Computed values

| crystal | symmetry | method | K_0 [GPa] | experiment |
|---|---|---|---|---|
| trigonal ZrS2 | P-3m1 | DFT (LDA) | 47 | bulk modulus 32.7 GPa (powder, synchrotron XRD without pressure medium) |